{"formula": "trigonal FeCoSi", "sg": "P3̄m1, no. 164", "case": "(0001) biaxial strain, ε = +1.2%", "xc": "PBE", "remark": "doubtful", "density of states within about 0.2 eV of the Fermi energy [states/eV per atom]": 0.479, "spin polarisation of the electronic states near the Fermi level [%]": 7.75, "elastic strain energy [meV per atom]": 4.030}
{"formula": "tetragonal La₂RuAlO₆", "sg": "P4/mmm, no. 123", "xc": "PBE", "density of states within about 0.2 eV of the Fermi energy [states/eV per atom]": 0.287, "spin polarisation of the electronic states near the Fermi level [%]": -31.30, "largest on-site spin moment [μ_B]": 0.568}
{"formula": "TlInNb2S4Se4", "case": "sheet", "xc": "PBE", "⟨dNN⟩ [angstrom]": 2.500, "thickness excluding van der Waals radii [angstrom]": 3.145, "cell parameter a [angstrom]": 7.411, "length of lattice vector b [angstrom]": 13.93, "avg. NN distance at the Tl site (6 neighbors) [angstrom]": 2.990}
{"formula": "orthorhombic VMo₂NiSi₂", "sg": "Pmma, no. 51", "xc": "SevenNet-0 (machine-learned potential)", "E_f [eV per atom]": -0.44}
{"formula": "rhombohedral Mn₂P₂S₃Se₃", "sg": "R3, no. 146", "xc": "SCAN", "net magnetization [μ_B/atom]": 0.00}
{"formula": "Nb₂W₂S₄Te₃Se", "case": "two-dimensional (2D) nanosheet", "xc": "r²SCAN", "density of states within about 0.2 eV of the Fermi energy [states/eV per atom]": 0.589}
{"formula": "rhombohedral TiZr₂Zn", "sg": "R3̄m, no. 166", "xc": "PBE", "density of states within about 0.4 eV of the Fermi energy [states/eV per atom]": 1.113, "largest on-site spin moment [μ_B]": 1.114}
{"formula": "hexagonal Ru₂Si", "sg": "P6₃/mmc, no. 194", "xc": "PBE", "density [g/cm³]": 9.473, "⟨dNN⟩ [angstrom]": 2.497, "cell parameter a [angstrom]": 4.191, "cell length c [angstrom]": 5.306, "mean distance between the Ru site and its first-shell neighbors [angstrom]": 2.702, "experimental value": "Ru2Si (Pnma): density = 9.749 g/cm³ (X-ray)"}
{"formula": "InScSTe₂", "case": "two-dimensional (2D) nanosheet, +1% in-plane biaxial strain", "xc": "LDA", "elastic strain energy [meV per atom]": 1.768, "avg. in-plane σ2D (tension > 0) [N/m]": 1.077}
{"formula": "Sc7InN8", "sg": "P2/m", "case": "at 12 GPa", "xc": "PBE", "volume per atom [A^3/atom]": 11.1}
{"formula": "rhombohedral ordered HgS₀.₅Te₀.₅", "sg": "R3̄m, no. 166", "xc": "TPSS", "density of states within about 0.2 eV of the Fermi energy [states/eV per atom]": 0.503, "average Fermi velocity [10⁵ m/s]": 5.799}
{"formula": "cubic barium titanium oxide", "sg": "Pm3̄m, no. 221", "case": "Pm-3m starting model", "xc": "PBE+U", "volume per atom [A^3/atom]": 13.2, "experimental value": "volume = 12.89 Å³/atom (diffraction)"}
{"formula": "triclinic copper(II) tungstate", "sg": "P1̄, no. 2", "case": "-1% uniaxial deformation along [010]", "xc": "PBE", "remark": "doubtful", "net magnetization [μ_B/atom]": 0.17}
{"formula": "MoReS₄", "case": "two-dimensional (2D) nanosheet, +1.5% in-plane biaxial strain", "xc": "MACE-MPA-0 (machine-learned potential)", "elastic strain energy [meV per atom]": 8.373, "avg. in-plane σ2D (tension > 0) [N/m]": 2.868}
{"formula": "hexagonal Zr₆BSnSi", "sg": "P6̄2c, no. 190", "xc": "PBEsol", "volume per atom [A^3/atom]": 19.2}
{"formula": "orthorhombic Na₂NiO₂", "sg": "Immm, no. 71", "case": "uniaxially strained by +3% along [100], zero transverse strain", "xc": "LDA", "lowest zone-center optical phonon frequency (negative if imaginary) [1/cm]": 143.8}
{"formula": "trigonal MnZnOS", "sg": "P3m1, no. 156", "xc": "PBE", "bulk modulus [GPa]": 84}
{"formula": "orthorhombic Al₃B₅Ge", "sg": "Amm2, no. 38", "xc": "RPBE", "remark": "doubtful: it includes the strain energy of another functional's geometry", "E_f [eV per atom]": 0.28}
{"formula": "rhombohedral CoPtGe₂Si₂", "sg": "R3̄m, no. 166", "xc": "RPBE", "density of states within about 0.2 eV of the Fermi energy [states/eV per atom]": 0.272}
{"formula": "Y5Ga2N7", "sg": "R3m", "xc": "PBEsol", "density [g/cm³]": 5.046, "⟨dNN⟩ [angstrom]": 2.121, "cell parameter a [angstrom]": 3.561, "cell length c [angstrom]": 61.33, "avg. NN distance at the Y site (4 neighbors) [angstrom]": 2.226}
{"formula": "monoclinic In₂Al₂P₃Sb", "sg": "Pm, no. 6", "xc": "LDA", "bulk modulus [GPa]": 68}
{"formula": "tetragonal Ba₄PbHf₅O₁₅", "sg": "P4/mmm, no. 123", "xc": "PBE", "calculated Eg (direct) [eV]": 3.416}
{"formula": "trigonal ordered W₀.₅Mo₀.₅N", "sg": "P3m1, no. 156", "case": "(0001) biaxial strain, ε = -1.5%", "xc": "PBEsol", "cell parameter a [angstrom]": 2.862, "cell length c [angstrom]": 6.387, "density [g/cm³]": 11.28, "⟨dNN⟩ [angstrom]": 1.986, "smallest first-neighbour distance of nitrogen [angstrom]": 1.981, "longest N bond length in the first coordination shell [angstrom]": 2.055}
{"formula": "tetragonal CsLaMoO₅", "sg": "P4/nmm, no. 129", "case": "pressure: 9 GPa", "xc": "PBE", "volume per atom [A^3/atom]": 16.3}
{"formula": "monoclinic ScGa₂AlN₄", "sg": "Pm, no. 6", "xc": "PBE", "effective mass of electrons [m_0]": 0.26}
{"formula": "monoclinic Zr₄Ti₃N₇", "sg": "C2/m, no. 12", "xc": "LDA", "remark": "doubtful: it includes the strain energy of another functional's geometry", "E_f [eV per atom]": -2.21}
{"formula": "orthorhombic PbHf₃Se₈", "sg": "Cmmm, no. 65", "case": "+0.75% uniaxial deformation along [010]", "xc": "PBEsol", "cell parameter a [angstrom]": 8.998, "length of lattice vector b [angstrom]": 9.157, "cell length c [angstrom]": 7.828, "density [g/cm³]": 7.076, "⟨dNN⟩ [angstrom]": 2.619, "smallest first-neighbour distance of hafnium [angstrom]": 2.566}
{"formula": "monoclinic InGaO₃", "xc": "PBEsol", "effective mass of electrons [m_0]": 0.21}
{"formula": "monoclinic TaCrP₈", "sg": "C2, no. 5", "case": "(001) biaxial strain, ε = +2%", "xc": "PET-OMat-S (machine-learned potential)", "volume per atom [A^3/atom]": 16.5}
{"formula": "tetragonal lanthanum lutetium oxide", "sg": "I4/mcm, no. 140", "xc": "SevenNet-0 (machine-learned potential)", "volume per atom [A^3/atom]": 14.6}
{"formula": "hexagonal Ir₂Si", "sg": "P6₃/mmc, no. 194", "case": "lattice parameters set to Ni₂Si values", "xc": "LDA", "density of states within about 0.2 eV of the Fermi energy [states/eV per atom]": 0.337}
{"formula": "tetragonal ordered Sc₀.₈Al₀.₂N", "sg": "I4/mmm, no. 139", "xc": "PET-MAD-S 1.6+D3(BJ) (machine-learned potential)", "remark": "without LO-TO splitting", "highest phonon wavenumber at q = 0 (without LO–TO splitting) [1/cm]": 783}